Computed values

I3RuY3 [P21/m, No. 11] / r2SCAN+rVV10 / formation energy -1.14 eV per atom
NaSr2IO6 [P21/c] / r2SCAN meta-GGA / density 5.14 g/cm³ / cohesive energy 4.28 eV/atom
I2La2Pb [R-3m, No. 166] / HSE06 hybrid DFT / calculated band gap 0.49 eV
As2HgNa4 [R-3m, No. 166] / r2SCAN meta-GGA / density 3.73 g/cm³ / energy above competing phases -42 meV/atom / cohesive energy 2.02 eV/atom
Mn2FeTaO6 [P1] / r2SCAN meta-GGA / density 6.64 g/cm³ / energy above competing phases 24 meV/atom / cohesive energy 5.91 eV/atom
AlBiO3 [R3m, No. 160] / r2SCAN meta-GGA / bulk modulus 131 GPa
K5CoO2S [P4/mmm] / r2SCAN+rVV10 / volume 25.9 Å³ per atom
Ni3P4 [P21/c, No. 14] / GGA-PBE / formation energy -0.32 eV per atom
K2Ge4O7 [P-3] / r2SCAN meta-GGA / density 3.61 g/cm³ / energy above competing phases 92 meV/atom / cohesive energy 4.50 eV/atom
Mn5P2Te2 [P-3m1, No. 164] / HSE06 hybrid DFT / formation energy -0.63 eV per atom
AgAuF8 [P-1, No. 2] / r2SCAN+D4 / density 5.48 g/cm³ / energy above competing phases 25 meV/atom
CsFeTe2 [I-4m2] / r2SCAN+rVV10 / magnetic moment 0.00 μB per atom
silicon tetrafluoride (SiF4) [I-43m, No. 217] / optB86b-vdW / volume 15.7 Å³ per atom; vs lab value: volume 15.83 Å³/atom (diffraction)
BaCrF7Ni [Imma, No. 74] / GGA-PBE / magnetic moment 0.10 μB per atom
ClF2K [P4/mmm, No. 123] / r2SCAN meta-GGA / magnetic moment 0.00 μB per atom
Ba2IO3Sc [P4/nmm, No. 129] / r2SCAN+rVV10 / shear modulus 30 GPa / Young's modulus 73 GPa
F7RbSc2 [I4/mmm, No. 139] / r2SCAN+rVV10 / magnetic moment 0.00 μB per atom
AlB8Lu [Cmmm, No. 65] / GGA-PBE / magnetic moment 0.00 μB per atom
hexagonal FeInO3 / HSE06 hybrid DFT / magnetic moment 0.00 μB per atom
Rb2TlIn2 [I4/mmm] / r2SCAN+rVV10 / magnetic moment 0.00 μB per atom
La3Zn [Pm-3m], (221) surface / r2SCAN meta-GGA / work function 2.83 eV
F6HgMnZr [F-43m, No. 216] / r2SCAN+U / largest atomic moment 4.36 μB / magnetisation 0.00 T / lead of parallel spins over the best other order -1 meV per magnetic atom
Mn3NaTe4 [P63/mmc, No. 194] / r2SCAN meta-GGA (remark: the magnetic order is undecided) / magnetic moment 0.00 μB per atom
MgNi2P [Pnma, No. 62] / r2SCAN meta-GGA / magnetic moment 0.00 μB per atom